With DFT (r2SCAN), we obtain for LuMgPd2 in R-3m a net spin moment of 0.00 Bohr magnetons per atom.

With r2SCAN+rVV10, we obtain for orthorhombic LaO4Ta a volume per atom of 13.5 Å3/atom. As measured, LaO4Ta (Cmc21) has a volume of 13.63 Å³/atom (diffraction).

Calculations on CsPbSb in Cmc21 (temperature: 600) with scattering in proportion to the density of states in r2SCAN with spin-orbit coupling yield an undoped Seebeck coefficient at 600 K (scattering rate proportional to the DOS) of 79 μV K⁻¹.

Calculations on K2Sb2Th in P-3m1 with r2SCAN+rVV10 yield a net spin moment of 0.00 Bohr magnetons per atom.

With PBEsol with the coupling to phonons, we obtain for InRu2Y2 in P4/mbm an electronic heat capacity coefficient γel of 10.12 mJ/(mol K²).

Calculations on IInPb2S2 in R3m with DFT (r2SCAN) yield a ΔHf of -0.59 eV atom⁻¹.

Calculations on F6NaSb in R-3 with r2SCAN+rVV10 yield a net spin moment of 0.00 Bohr magnetons per atom.

Calculations on Tl2O in P-3m1 with DFT (r2SCAN) yield a volume per atom of 24.0 Å3/atom. Experimentally, Tl2O (R-3m) has a volume of 22.51 Å³/atom (diffraction).

With DFT (r2SCAN), we obtain for As8CaHf7 in Fm-3m a volume per atom of 20.2 Å3/atom.

Calculations on SeTe in P1 with r2SCAN with independent particles and G0W0's gap yield a high-frequency dielectric constant ε∞ in the independent-particle approximation of 16.94, a polarization anisotropy of the absorption onset of 0.25 eV and a photovoltaic efficiency limit for an absorber thickness of 500 nm of 28.9 %.

Calculations on Ba2GaO6Ta in Fm-3m (temperature: 300) with self-consistent phonons (a learned potential corrected by r2SCAN, on DFT's structure as the potential relaxed it when warm) yield a lowest static mode wavenumber in the superlattice at 300 K from SCPH using an r2SCAN-corrected machine-learned force field of 69 cm⁻¹, a static-limit frequency of the lowest-lying mode that doubles the unit cell, from SCPH at 300 K with a machine-learned potential corrected to the r2SCAN level of 85 cm⁻¹, a static-limit frequency of the softest q = 0 optical phonon at 300 K from SCPH with a machine-learned force field corrected to r²SCAN of 130 cm⁻¹, an anharmonicity score σ^A at 300 K from SCPH using an r2SCAN-corrected MLIP of 0.21, a mean atomic volume at 300 K by SCPH with an r²SCAN-corrected machine-learned force field of 13.24 Å3/atom and a F_vib(300 K, SCPH, r2SCAN-corrected MLIP) of 25.6 meV atom⁻¹.

Calculations on TlCuSe2 in I-42d with DFT (r2SCAN) yield a ΔHf of -0.30 eV atom⁻¹. In the lab, it shows a formation enthalpy of -0.2537 eV/atom (298 K, EMF with Cu4RbCl3I2 solid electrolyte).